DFT results

formula	space group	case	observed	functional	remark	result
Na3BrI2(110) slab	I4/mmm	6.3 Å thick film	-	BLYP	-	CBM depth below vacuum 2.07 eV
6H-ZnS	P63mc	Ni substituting for Zn (site 2 of 3), 1 in 18	-	vdW-DF	-	total spin moment ms of the cell 2 μ_B; largest local spin magnetic moment μ_spin 1.308 μ_B
TiHg2Cd	P4/mmm	neutral Hg-site vacancy (VHg), relative to the pure elements, supercell of 32 atoms	-	PBEsol	-	E_form 1.39 eV
rutile TiO2	-	-	bulk modulus = 211.5 GPa (rutile, adiabatic)	PBEsol	-	B0 228 GPa
Sr4Cu4SbAs3	I4mm	-	-	SevenNet-l3i5 (machine-learned potential)	-	G_VRH 19.07 GPa; polycrystalline Young's modulus (Hill) 48.92 GPa; maximum zone-centre vibrational frequency of the computational cell 159.2 1/cm; alloy formation enthalpy from the P4/nmm parent compounds SrCuAs and SrCuSb 11.17 meV per atom; Poisson's ratio (Voigt–Reuss–Hill average) 0.282; polycrystalline longitudinal sound velocity 3.359 km/s
TiNi2(10-10) slab	P6_3/mmc	12.2 Å thick film	-	HSE06	-	work function 4.04 eV
IrCoNi2Al4	R-3m	neutral Ir-site vacancy (VIr), relative to the pure elements, supercell of 32 atoms	-	MACE-MPA-0 (machine-learned potential)	-	E_form 1.72 eV
MgZn2O3	P-3m1	Ag dopant on a Zn site (AgZn) (site 2 of 2), 1 of 16 replaced	-	r²SCAN	-	total spin moment ms of the cell 1 μ_B; largest local spin magnetic moment μ_spin 0.378 μ_B
MgBe2N2(10-11) slab	P-3m1	13.6 Å thick film	-	HISS	-	CBM depth below vacuum 0.85 eV
cinnabar CdTe	P3_121	Ca dopant on a Cd site (CaCd), 1 of 12 replaced	undoped CdTe (zincblende, F-43m): band gap = 1.49 eV (298 K, direct)	r²SCAN0	-	calculated max. energy gap near EF 2.039 eV; calculated gap between the highest occupied and lowest unoccupied levels 2.039 eV
CaZnS2	Pmmn	-	-	r²SCAN+rVV10	-	hole conductivity effective mass (directional harmonic mean) 0.489 m_0
Cd2HgS2Se(010) slab	Imm2	4.2 Å thick film	-	rev-vdW-DF2	-	CBM depth below vacuum 4.11 eV
HfP2S6	Fdd2	Sn dopant on a P site (SnP), 1 of 8 replaced	-	HSE06	doubtful: it includes the strain energy of another functional's geometry	ΔE_sub 2.06 eV
β-InSe	P6_3/mmc	-	band gap = 1.34 eV (as the energy of the lowest free exciton, at 17 K, by optical absorption, on a single crystal)	HSE06+D3(BJ)	-	calculated max. energy gap near EF 1.249 eV; calculated gap between the highest occupied and lowest unoccupied levels 1.249 eV
Pt3SSe3Te2	Cm	(010) surface, 5.8 Å film	-	HSE06	doubtful: this k-mesh is coarse for a metal	work function 4.95 eV
Ca3Pd2Au7	C2/m	Na dopant on a Ca site (NaCa) (20-fold site), 1 of 9 replaced	-	PBEsol	-	ΔE_sub 1.61 eV
BiSb3Se4Te2	Cm	-	-	r²SCAN+D3(BJ)-ATM	-	atomic volume 29.8 Å^3/atom
ordered Sn0.4Ge0.6	I4_1	neutral Ge-site vacancy (VGe) (next to 2 Ge and 2 Sn), calculated in a cell of 30 atoms	-	PBEsol	-	electronic DOS in a window of about ±0.4 eV centered on the Fermi energy 0.227 states/eV per atom
VSn2	P6222	(0001) surface, 7.3 Å film	-	PBEsol	-	surface energy per unit area 1.07 J/m²
La2ZnVO6	R-3	Al substituting for Zn, 1 in 4	-	r²SCAN	-	unit-cell parameter a 5.564 angstrom; cell parameter along the c axis 13.32 angstrom; average distance from the impurity site to the 6 nearest atoms 1.920 angstrom; atomic volume change ΔΩ/Ω0 -1.099 %
PdAl3	Pnma	neutral Al-site vacancy (VAl) (site 1 of 2), calculated in a cell of 32 atoms	-	r²SCAN	-	electronic DOS in a window of about ±0.4 eV centered on the Fermi energy 0.281 states/eV per atom
Cs2MgPbAs2	P-4m2	-	-	HSE06	-	electronic DOS in a window of about ±0.4 eV centered on the Fermi energy 0.161 states/eV per atom
InGaS2Se	Cmc2_1	2D slab, 2L	-	HSE06+D3	-	ionization potential (IP) 7.05 eV
Cu4Al3	R3	-	-	EAM (force field)	-	B0 94 GPa
TiMo2	I4/mmm	-	-	r²SCAN+SOC	-	formation energy -0.15 eV atom⁻¹
Cr3Ni	Pm-3n	Zn dopant on a Ni site (ZnNi), 1 of 8 replaced	-	HSE06	doubtful: the cells may differ in a second way, such as a distortion that only some of them made, so their differences needn't come from the stated change	ΔE_sub -0.15 eV
BaV2O6	C2/m	neutral vanadium-site vacancy (v_V), calculated in a cell of 27 atoms	-	r²SCAN	-	total spin moment ms of the cell 3 μ_B; largest local spin magnetic moment μ_spin 0.830 μ_B
HfMnAu4	P4/mmm	W substituting for Hf, 1 in 4	-	r²SCAN	-	ΔE_sub 3.35 eV
ZrNb4CrC6	P2/m	-	-	r²SCAN	not the ground state	electronic DOS in a window of about ±0.4 eV centered on the Fermi energy 0.316 states/eV per atom; DOS spin polarization near EF 12.24 %; largest local spin magnetic moment μ_spin 2.430 μ_B
AlCl3	R-3	2D slab, 3L	-	HSE06+D3	-	average nearest-neighbor distance ⟨dNN⟩ 2.319 angstrom; thickness d from the bottommost to the topmost atom 14.70 angstrom; mean interlayer distance 6.027 angstrom
Y5ZrSb6	C2/m	neutral Sb-site vacancy (VSb) (site 2 of 2), calculated in a cell of 36 atoms	-	PBEsol	-	electronic DOS in a window of about ±0.4 eV centered on the Fermi energy 0.354 states/eV per atom
TaNi2Al(110) slab	Fm-3m	12.6 Å thick film	-	EAM (force field)	-	surface energy per unit area 1.41 J/m²